Simulation summary

Formula, Space group, Method, Remark, Result, experiment
La3Au3Sb4, No. 220, Boltzmann equation in r2SCAN+rVV10, -, "ratio of coherence conductivity κc to total lattice thermal conductivity κL at room temperature (BTE with the r2SCAN functional) 8.80 %; lattice thermal conductivity anisotropy ratio κ_max/κ_min at room temperature (BTE, r2SCAN) 1.00; lattice contribution to the thermal conductivity along the least conducting axis at room temperature, calculated by solving the BTE with the r²SCAN functional 1.60 W/(m K); ⟨Γ/ω⟩ (phonon BTE, r2SCAN, 300 K) 1.46 %; average lattice thermal conductivity at room temperature from the Boltzmann transport equation with r2SCAN 1.60 W/(m K)", -
chalcopyrite cadmium tin phosphide, No. 122, Boltzmann equation in r2SCAN, -, "ratio of coherence conductivity κc to total lattice thermal conductivity κL at room temperature (BTE with the r2SCAN functional) 0.60 %; lattice thermal conductivity anisotropy ratio κ_max/κ_min at room temperature (BTE, r2SCAN) 1.04; lattice contribution to the thermal conductivity along the least conducting axis at room temperature, calculated by solving the BTE with the r²SCAN functional 16.98 W/(m K); ⟨Γ/ω⟩ (phonon BTE, r2SCAN, 300 K) 0.48 %; κl,avg at room temperature (r²SCAN) 17.2 W/(m K)", "thermal conductivity 14 W/(m K) (chalcopyrite, 300 K)"
HgBeSe2, No. 122, Boltzmann equation in r2SCAN, -, "ratio of coherence conductivity κc to total lattice thermal conductivity κL at room temperature (BTE with the r2SCAN functional) 8.34 %; lattice thermal conductivity anisotropy ratio κ_max/κ_min at room temperature (BTE, r2SCAN) 1.10; lattice contribution to the thermal conductivity along the least conducting axis at room temperature, calculated by solving the BTE with the r²SCAN functional 1.41 W/(m K); ⟨Γ/ω⟩ (phonon BTE, r2SCAN, 300 K) 3.19 %; average lattice thermal conductivity at room temperature from the Boltzmann transport equation with r2SCAN 1.51 W/(m K)", -
PbIn2S4, No. 62, Boltzmann equation in r2SCAN+rVV10, -, "ratio of coherence conductivity κc to total lattice thermal conductivity κL at room temperature (BTE with the r2SCAN functional) 38.16 %; lattice thermal conductivity anisotropy ratio κ_max/κ_min at room temperature (BTE, r2SCAN) 1.73; lattice contribution to the thermal conductivity along the least conducting axis at room temperature, calculated by solving the BTE with the r²SCAN functional 0.60 W/(m K); ⟨Γ/ω⟩ (phonon BTE, r2SCAN, 300 K) 6.07 %; average lattice thermal conductivity at room temperature from the Boltzmann transport equation with r2SCAN 0.76 W/(m K); direction-averaged lattice thermal conductivity κL for 20 nm grains at room temperature from dispersion-corrected r2SCAN 0.628 W/(m K)", -
PtSe2, P-3m1, Boltzmann equation in r2SCAN+rVV10, relaxed again to a c axis 10% shorter than its try's, "ratio of coherence conductivity κc to total lattice thermal conductivity κL at room temperature (BTE with the r2SCAN functional) 0.19 %; ⟨Γ/ω⟩ (phonon BTE, r2SCAN, 300 K) 0.30 %", -
ordered Cd0.5Zn0.5Te0.5S0.5, No. 160, Boltzmann equation in r2SCAN, -, "ratio of coherence conductivity κc to total lattice thermal conductivity κL at room temperature (BTE with the r2SCAN functional) 0.50 %; lattice thermal conductivity anisotropy ratio κ_max/κ_min at room temperature (BTE, r2SCAN) 1.35; lattice contribution to the thermal conductivity along the least conducting axis at room temperature, calculated by solving the BTE with the r²SCAN functional 8.34 W/(m K); ⟨Γ/ω⟩ (phonon BTE, r2SCAN, 300 K) 1.07 %; κl,avg at room temperature (r²SCAN) 10.26 W/(m K)", -
Bi2Mg4O9, No. 165, Boltzmann equation in r2SCAN, -, "ratio of coherence conductivity κc to total lattice thermal conductivity κL at room temperature (BTE with the r2SCAN functional) 4.80 %; lattice thermal conductivity anisotropy ratio κ_max/κ_min at room temperature (BTE, r2SCAN) 1.22; lattice contribution to the thermal conductivity along the least conducting axis at room temperature, calculated by solving the BTE with the r²SCAN functional 7.50 W/(m K); ⟨Γ/ω⟩ (phonon BTE, r2SCAN, 300 K) 1.33 %; average lattice thermal conductivity at room temperature from the Boltzmann transport equation with r2SCAN 8.05 W/(m K); direction-averaged κL (r2SCAN, 300 K, 20 nm grains) 2.28 W/(m K)", -
NaBiTe2, No. 166, Boltzmann equation in r2SCAN+rVV10, -, "ratio of coherence conductivity κc to total lattice thermal conductivity κL at room temperature (BTE with the r2SCAN functional) 8.00 %; lattice thermal conductivity anisotropy ratio κ_max/κ_min at room temperature (BTE, r2SCAN) 1.70; lattice contribution to the thermal conductivity along the least conducting axis at room temperature, calculated by solving the BTE with the r²SCAN functional 0.95 W/(m K); ⟨Γ/ω⟩ (phonon BTE, r2SCAN, 300 K) 4.00 %; average lattice thermal conductivity at room temperature from the Boltzmann transport equation with r2SCAN 1.39 W/(m K)", "NaBiTe2 (alloy, Fm-3m): thermal conductivity 0.64 W/(m K) (300 K)"
Cu2BeSiTe4, No. 121, Boltzmann equation in r2SCAN+rVV10, -, "ratio of coherence conductivity κc to total lattice thermal conductivity κL at room temperature (BTE with the r2SCAN functional) 0.53 %; lattice thermal conductivity anisotropy ratio κ_max/κ_min at room temperature (BTE, r2SCAN) 1.28; lattice contribution to the thermal conductivity along the least conducting axis at room temperature, calculated by solving the BTE with the r²SCAN functional 12.38 W/(m K); ⟨Γ/ω⟩ (phonon BTE, r2SCAN, 300 K) 0.87 %; average lattice thermal conductivity at room temperature from the Boltzmann transport equation with r2SCAN 14.70 W/(m K); direction-averaged lattice thermal conductivity κL for 20 nm grains at room temperature from dispersion-corrected r2SCAN 2.85 W/(m K)", -
chalcopyrite magnesium germanium phosphide, -, Boltzmann equation in r2SCAN, -, "ratio of coherence conductivity κc to total lattice thermal conductivity κL at room temperature (BTE with the r2SCAN functional) 0.93 %; lattice thermal conductivity anisotropy ratio κ_max/κ_min at room temperature (BTE, r2SCAN) 1.14; lattice contribution to the thermal conductivity along the least conducting axis at room temperature, calculated by solving the BTE with the r²SCAN functional 22.61 W/(m K); ⟨Γ/ω⟩ (phonon BTE, r2SCAN, 300 K) 0.67 %; κl,avg at room temperature (r²SCAN) 23.69 W/(m K)", -
CdZn2O3, No. 44, Boltzmann equation in r2SCAN, -, "ratio of coherence conductivity κc to total lattice thermal conductivity κL at room temperature (BTE with the r2SCAN functional) 1.13 %; lattice thermal conductivity anisotropy ratio κ_max/κ_min at room temperature (BTE, r2SCAN) 1.50; lattice contribution to the thermal conductivity along the least conducting axis at room temperature, calculated by solving the BTE with the r²SCAN functional 12.93 W/(m K); ⟨Γ/ω⟩ (phonon BTE, r2SCAN, 300 K) 1.03 %; κl,avg at room temperature (r²SCAN) 15.3 W/(m K)", -
CuBeGaSe3, No. 8, Boltzmann equation in r2SCAN, -, "ratio of coherence conductivity κc to total lattice thermal conductivity κL at room temperature (BTE with the r2SCAN functional) 0.66 %; maximum-to-minimum directional phonon thermal conductivity ratio at room temperature from the r²SCAN functional 1.33; κ_lat along the lowest-conductivity axis (T = 300 K, r²SCAN) 9.16 W/(m K); mode-averaged phonon linewidth normalized by frequency at room temperature with the r2SCAN meta-GGA 1.3 %; average lattice thermal conductivity at room temperature from the Boltzmann transport equation with r2SCAN 10.59 W/(m K)", -
Zr3N4, Pnma, Boltzmann equation in r2SCAN, -, "ratio of coherence conductivity κc to total lattice thermal conductivity κL at room temperature (BTE with the r2SCAN functional) 12.72 %; lattice thermal conductivity anisotropy ratio κ_max/κ_min at room temperature (BTE, r2SCAN) 2.66; lattice contribution to the thermal conductivity along the least conducting axis at room temperature, calculated by solving the BTE with the r²SCAN functional 3.04 W/(m K); ⟨Γ/ω⟩ (phonon BTE, r2SCAN, 300 K) 2.31 %; κl,avg at room temperature (r²SCAN) 5.05 W/(m K)", -
ordered Sn0.2Ge0.8Te0.8Se0.2, No. 160, Boltzmann equation in r2SCAN+rVV10, -, "ratio of coherence conductivity κc to total lattice thermal conductivity κL at room temperature (BTE with the r2SCAN functional) 10.48 %; lattice thermal conductivity anisotropy ratio κ_max/κ_min at room temperature (BTE, r2SCAN) 1.95; lattice contribution to the thermal conductivity along the least conducting axis at room temperature, calculated by solving the BTE with the r²SCAN functional 1.51 W/(m K); ⟨Γ/ω⟩ (phonon BTE, r2SCAN, 300 K) 1.81 %; average lattice thermal conductivity at room temperature from the Boltzmann transport equation with r2SCAN 2.47 W/(m K)", -
ScInS3, Cmc21, Boltzmann equation in r2SCAN+rVV10, -, "ratio of coherence conductivity κc to total lattice thermal conductivity κL at room temperature (BTE with the r2SCAN functional) 2.24 %; κ_lat anisotropy (most conductive over least conductive direction) at room temperature in r2SCAN with a dispersion correction 6.01; lattice contribution to the thermal conductivity along the least conducting axis at room temperature, calculated by solving the BTE with the r²SCAN functional 1.39 W/(m K); r2SCAN+vdW average phonon linewidth-to-frequency ratio at room temperature 1.8 %; average lattice thermal conductivity at room temperature from the Boltzmann transport equation with r2SCAN 5.23 W/(m K)", -
ZnBe3Te4, No. 215, Boltzmann equation in r2SCAN, -, "ratio of coherence conductivity κc to total lattice thermal conductivity κL at room temperature (BTE with the r2SCAN functional) 0.71 %; lattice thermal conductivity anisotropy ratio κ_max/κ_min at room temperature (BTE, r2SCAN) 1.00; lattice contribution to the thermal conductivity along the least conducting axis at room temperature, calculated by solving the BTE with the r²SCAN functional 24.44 W/(m K); mode-averaged phonon linewidth normalized by frequency at room temperature with the r2SCAN meta-GGA 0.5 %; κl,avg at room temperature (r²SCAN) 24.44 W/(m K)", -
cubic cadmium sulfide, No. 216, Boltzmann equation in r2SCAN, -, "ratio of coherence conductivity κc to total lattice thermal conductivity κL at room temperature (BTE with the r2SCAN functional) 0.69 %; lattice thermal conductivity anisotropy ratio κ_max/κ_min at room temperature (BTE, r2SCAN) 1.00; lattice contribution to the thermal conductivity along the least conducting axis at room temperature, calculated by solving the BTE with the r²SCAN functional 15.20 W/(m K); ⟨Γ/ω⟩ (phonon BTE, r2SCAN, 300 K) 0.80 %; average lattice thermal conductivity at room temperature from the Boltzmann transport equation with r2SCAN 15.20 W/(m K)", "CdS (P63mc): thermal conductivity 20 W/(m K) (283 K, handbook value)"
α-zinc pyrovanadate, -, Boltzmann equation in r2SCAN, -, "ratio of coherence conductivity κc to total lattice thermal conductivity κL at room temperature (BTE with the r2SCAN functional) 23.43 %; lattice thermal conductivity anisotropy ratio κ_max/κ_min at room temperature (BTE, r2SCAN) 1.34; κ_lat along the lowest-conductivity axis (T = 300 K, r²SCAN) 2.06 W/(m K); ⟨Γ/ω⟩ (phonon BTE, r2SCAN, 300 K) 4.23 %; average lattice thermal conductivity at room temperature from the Boltzmann transport equation with r2SCAN 2.40 W/(m K)", -
tantalum(V) nitride, No. 63, Boltzmann equation in r2SCAN, -, "ratio of coherence conductivity κc to total lattice thermal conductivity κL at room temperature (BTE with the r2SCAN functional) 3.00 %; lattice thermal conductivity anisotropy ratio κ_max/κ_min at room temperature (BTE, r2SCAN) 1.50; lattice contribution to the thermal conductivity along the least conducting axis at room temperature, calculated by solving the BTE with the r²SCAN functional 11.06 W/(m K); ⟨Γ/ω⟩ (phonon BTE, r2SCAN, 300 K) 1.89 %; κl,avg at room temperature (r²SCAN) 13.8 W/(m K)", -
AgCuHgSiTe4, I-4, Boltzmann equation in r2SCAN, -, "ratio of coherence conductivity κc to total lattice thermal conductivity κL at room temperature (BTE with the r2SCAN functional) 6.45 %; lattice thermal conductivity anisotropy ratio κ_max/κ_min at room temperature (BTE, r2SCAN) 1.00; lattice contribution to the thermal conductivity along the least conducting axis at room temperature, calculated by solving the BTE with the r²SCAN functional 1.27 W/(m K); ⟨Γ/ω⟩ (phonon BTE, r2SCAN, 300 K) 4.45 %; average lattice thermal conductivity at room temperature from the Boltzmann transport equation with r2SCAN 1.27 W/(m K)", -
hexagonal InGaO3, No. 194, Boltzmann equation in r2SCAN, -, "ratio of coherence conductivity κc to total lattice thermal conductivity κL at room temperature (BTE with the r2SCAN functional) 1.22 %; lattice thermal conductivity anisotropy ratio κ_max/κ_min at room temperature (BTE, r2SCAN) 1.09; lattice contribution to the thermal conductivity along the least conducting axis at room temperature, calculated by solving the BTE with the r²SCAN functional 22.00 W/(m K); ⟨Γ/ω⟩ (phonon BTE, r2SCAN, 300 K) 1.57 %; average lattice thermal conductivity at room temperature from the Boltzmann transport equation with r2SCAN 23.27 W/(m K); direction-averaged κL (r2SCAN, 300 K, 20 nm grains) 6.84 W/(m K)", -
WTeSe, No. 164, Boltzmann equation in r2SCAN+D4, -, "ratio of coherence conductivity κc to total lattice thermal conductivity κL at room temperature (BTE with the r2SCAN functional) 0.00 %; average lattice thermal conductivity at room temperature from the Boltzmann transport equation with r2SCAN 22.58 W/(m K); r2SCAN+vdW average phonon linewidth-to-frequency ratio at room temperature 0.3 %; κ_lat along the lowest-conductivity axis (T = 300 K, r2SCAN+rVV10) 1.80 W/(m K); lattice thermal conductivity anisotropy ratio κ_max/κ_min at room temperature (BTE, r2SCAN) 18.34", -
YSc2N3, No. 164, Boltzmann equation in r2SCAN, -, "ratio of coherence conductivity κc to total lattice thermal conductivity κL at room temperature (BTE with the r2SCAN functional) 2.65 %; lattice thermal conductivity anisotropy ratio κ_max/κ_min at room temperature (BTE, r2SCAN) 1.10; lattice contribution to the thermal conductivity along the least conducting axis at room temperature, calculated by solving the BTE with the r²SCAN functional 14.85 W/(m K); ⟨Γ/ω⟩ (phonon BTE, r2SCAN, 300 K) 1.70 %; average lattice thermal conductivity at room temperature from the Boltzmann transport equation with r2SCAN 15.87 W/(m K); direction-averaged κL (r2SCAN, 300 K, 20 nm grains) 6.83 W/(m K)", -
MgZnPtO4, No. 74, Boltzmann equation in r2SCAN, -, "ratio of coherence conductivity κc to total lattice thermal conductivity κL at room temperature (BTE with the r2SCAN functional) 1.00 %; maximum-to-minimum directional phonon thermal conductivity ratio at room temperature from the r²SCAN functional 1.83; κ_lat along the lowest-conductivity axis (T = 300 K, r²SCAN) 26.78 W/(m K); mode-averaged phonon linewidth normalized by frequency at room temperature with the r2SCAN meta-GGA 0.8 %; average lattice thermal conductivity at room temperature from the Boltzmann transport equation with r2SCAN 34.90 W/(m K)", -
KSnAs, No. 186, Boltzmann equation in r2SCAN+rVV10, -, "ratio of coherence conductivity κc to total lattice thermal conductivity κL at room temperature (BTE with the r2SCAN functional) 2.04 %; lattice thermal conductivity anisotropy ratio κ_max/κ_min at room temperature (BTE, r2SCAN) 1.84; lattice contribution to the thermal conductivity along the least conducting axis at room temperature, calculated by solving the BTE with the r²SCAN functional 2.19 W/(m K); ⟨Γ/ω⟩ (phonon BTE, r2SCAN, 300 K) 1.51 %; average lattice thermal conductivity at room temperature from the Boltzmann transport equation with r2SCAN 3.42 W/(m K); direction-averaged lattice thermal conductivity κL for 20 nm grains at room temperature from dispersion-corrected r2SCAN 1.47 W/(m K)", -
In4Sb2S9, No. 165, Boltzmann equation in r2SCAN+rVV10, -, "ratio of coherence conductivity κc to total lattice thermal conductivity κL at room temperature (BTE with the r2SCAN functional) 39.15 %; κ_lat anisotropy (most conductive over least conductive direction) at room temperature in r2SCAN with a dispersion correction 1.31; κ_lat along the lowest-conductivity axis (T = 300 K, r2SCAN+rVV10) 1.23 W/(m K); r2SCAN+vdW average phonon linewidth-to-frequency ratio at room temperature 6.2 %; average lattice thermal conductivity at room temperature from the Boltzmann transport equation with r2SCAN 1.36 W/(m K)", -
CsLiZnO2, No. 119, Boltzmann equation in r2SCAN+rVV10, -, "ratio of coherence conductivity κc to total lattice thermal conductivity κL at room temperature (BTE with the r2SCAN functional) 2.51 %; lattice thermal conductivity anisotropy ratio κ_max/κ_min at room temperature (BTE, r2SCAN) 3.58; lattice contribution to the thermal conductivity along the least conducting axis at room temperature, calculated by solving the BTE with the r²SCAN functional 2.23 W/(m K); ⟨Γ/ω⟩ (phonon BTE, r2SCAN, 300 K) 2.70 %; average lattice thermal conductivity at room temperature from the Boltzmann transport equation with r2SCAN 6.07 W/(m K); direction-averaged lattice thermal conductivity κL for 50 nm grains at room temperature from dispersion-corrected r2SCAN 4.3 W/(m K)", -
Ag2MgSiTe4, No. 121, Boltzmann equation in r2SCAN+rVV10, -, "ratio of coherence conductivity κc to total lattice thermal conductivity κL at room temperature (BTE with the r2SCAN functional) 9.98 %; lattice thermal conductivity anisotropy ratio κ_max/κ_min at room temperature (BTE, r2SCAN) 1.50; lattice contribution to the thermal conductivity along the least conducting axis at room temperature, calculated by solving the BTE with the r²SCAN functional 0.72 W/(m K); ⟨Γ/ω⟩ (phonon BTE, r2SCAN, 300 K) 4.31 %; average lattice thermal conductivity at room temperature (r2SCAN+rVV10) 0.966 W/(m K)", -
NaAs, No. 19, Boltzmann equation in r2SCAN, -, "ratio of coherence conductivity κc to total lattice thermal conductivity κL at room temperature (BTE with the r2SCAN functional) 26.26 %; lattice thermal conductivity anisotropy ratio κ_max/κ_min at room temperature (BTE, r2SCAN) 1.72; lattice contribution to the thermal conductivity along the least conducting axis at room temperature, calculated by solving the BTE with the r²SCAN functional 0.63 W/(m K); ⟨Γ/ω⟩ (phonon BTE, r2SCAN, 300 K) 5.33 %; average lattice thermal conductivity at room temperature from the Boltzmann transport equation with r2SCAN 0.79 W/(m K)", -
ordered Mg0.5Hg0.5Te, No. 160, Boltzmann equation in r2SCAN+rVV10, -, "ratio of coherence conductivity κc to total lattice thermal conductivity κL at room temperature (BTE with the r2SCAN functional) 5.00 %; lattice thermal conductivity anisotropy ratio κ_max/κ_min at room temperature (BTE, r2SCAN) 1.57; lattice contribution to the thermal conductivity along the least conducting axis at room temperature, calculated by solving the BTE with the r²SCAN functional 1.13 W/(m K); ⟨Γ/ω⟩ (phonon BTE, r2SCAN, 300 K) 5.80 %; average lattice thermal conductivity at room temperature from the Boltzmann transport equation with r2SCAN 1.56 W/(m K)", -
CsTbCdSe3, No. 63, Boltzmann equation in r2SCAN, -, "ratio of coherence conductivity κc to total lattice thermal conductivity κL at room temperature (BTE with the r2SCAN functional) 7.56 %; lattice thermal conductivity anisotropy ratio κ_max/κ_min at room temperature (BTE, r2SCAN) 3.86; lattice contribution to the thermal conductivity along the least conducting axis at room temperature, calculated by solving the BTE with the r²SCAN functional 0.43 W/(m K); ⟨Γ/ω⟩ (phonon BTE, r2SCAN, 300 K) 2.44 %; κl,avg at room temperature (r²SCAN) 1 W/(m K)", -
La2O2Te, I4/mmm, Boltzmann equation in r2SCAN, -, "ratio of coherence conductivity κc to total lattice thermal conductivity κL at room temperature (BTE with the r2SCAN functional) 1.47 %; lattice thermal conductivity anisotropy ratio κ_max/κ_min at room temperature (BTE, r2SCAN) 2.42; κ_lat along the lowest-conductivity axis (T = 300 K, r²SCAN) 3.96 W/(m K); ⟨Γ/ω⟩ (phonon BTE, r2SCAN, 300 K) 1.63 %; average lattice thermal conductivity at room temperature from the Boltzmann transport equation with r2SCAN 7.72 W/(m K)", -